DFT results

1. HfZrO4 (space group P-4m2), under 5 GPa pressure: PBEsol volume per atom 10.7 A^3/atom
2. Al7AsSb6 (space group R3m): r2SCAN orientationally averaged effective hole mass (harmonic average) 0.223 m_e
3. LiAuTe (space group F-43m): r2SCAN volume per atom 22.3 A^3/atom
4. KNaIn2I2Br2 (space group P2/m): PET-OMAD-S (machine-learned potential) heat of formation -1.08 eV/atom
5. KRbCu2ZrTe4 (space group P2): r2SCAN lowest q = 0 optical phonon frequency ν_opt (minus sign if imaginary) 56.87 cm^-1
6. chalcopyrite AgAlS2: PBEsol on HSE06 bands with spin–orbit coupling (remark: doubtful) electron mobility averaged over all directions at 300 K 328.2 cm² V⁻¹ s⁻¹, μ_e in the basal plane at 300 K 325.2 cm² V⁻¹ s⁻¹, c-axis component of the electron mobility tensor at 300 K 334.1 cm² V⁻¹ s⁻¹, μ_n (∥ strain plane, avg., 300 K) 329.6 cm² V⁻¹ s⁻¹, μ_e,⊥(300 K) along the strain-plane normal 325.2 cm² V⁻¹ s⁻¹
7. gamma′-Ni3Al (space group Pm-3m), +1.2% biaxial strain in the (110) plane: SevenNet-l3i5 (machine-learned potential) strain energy 3.328 meV atom⁻¹, half-trace of the in-plane stress tensor (compression negative) 3.904 GPa
8. CsPbSb (space group R3m): SCAN calculated electronic band gap 0.31 eV
9. ZrSe2 (space group R-3m): BEEF-vdW (remark: without LO-TO splitting) highest-frequency Γ mode without LO–TO splitting 239 cm^-1
10. TaSi (space group Pnma): r2SCAN unit-cell parameter a 6.404 Å, lattice constant b 3.823 Å, lattice constant c 4.952 Å, ρ_calc 11.45 g/cm³, mean nearest-neighbor separation 2.494 Å, shortest bond length from Ta to its first coordination sphere 2.576 Å
11. KTlAg4Nb2S8 (space group Pm): PBEsol heat of formation -0.63 eV/atom
12. NaZrO3 (space group C2/m): HSE06 heat of formation -2.56 eV/atom
13. Ti3GaC (space group Cmcm), uniaxial strain ∥ [001]: -0.8%: r2SCAN longest Ti bond length in the first coordination shell 2.129 Å, average transverse strain 0.186 %
14. 1T-HfSe2 (space group P-3m1): LDA calculated minimum direct energy gap 1.577 eV; vs experimental value: smallest direct gap 2.02 eV (1T, reflectivity)
15. Nb2WMo (space group P4mm): r2SCAN ρ_calc 11.54 g/cm³, mean nearest-neighbor separation 2.770 Å, unit-cell parameter a 3.213 Å, lattice constant c 6.487 Å, mean bond length between the Nb site and its 14 nearest neighbours 2.989 Å
16. Al2Te5 (space group Cmc2_1), -1% biaxial strain parallel to (001): HSE06+D3 longest Te bond length in the first coordination shell 2.996 Å, strain component in the direction normal to (001) 0.425 %
17. MnPb2 (space group I4/mcm), sheared by +1.5% between the [110] and [001] axes: r2SCAN net magnetic moment μ 0.00 μ_B/atom
18. InAlS2 (space group C2/c): PET-OMAD-S (machine-learned potential) heat of formation -0.80 eV/atom
19. CoB (space group Pnma), +3% biaxial strain in the (010) plane: TM DOS near E_F (about ±0.2 eV) 0.367 states/eV per atom, strain energy 20.56 meV atom⁻¹, half-trace of the in-plane stress tensor (compression negative) 13.82 GPa
20. TaNiB4 (space group Cmmm): PBEsol ρ_calc 9.439 g/cm³, mean nearest-neighbor separation 1.869 Å, unit-cell parameter a 7.057 Å, lattice constant b 8.989 Å, lattice constant c 3.138 Å, mean bond length between the Ta site and its 14 nearest neighbours 2.519 Å
21. D022 TaNi3 (space group I4/mmm), -3.6% biaxial strain in the (001) plane: PET-OMat-S (machine-learned potential) strain energy 35.75 meV atom⁻¹, half-trace of the in-plane stress tensor (compression negative) -13.72 GPa
22. Ti3GeO8 (space group Pmmm): PET-OMat-S (machine-learned potential) volume per atom 10.5 A^3/atom
23. Ru3TiAl2 (space group P-3m1): SCAN heat of formation -0.92 eV/atom
24. anti-Ruddlesden–Popper Ca4As2O (space group I4/mmm): evGW0@r2SCAN calculated minimum direct energy gap 2.855 eV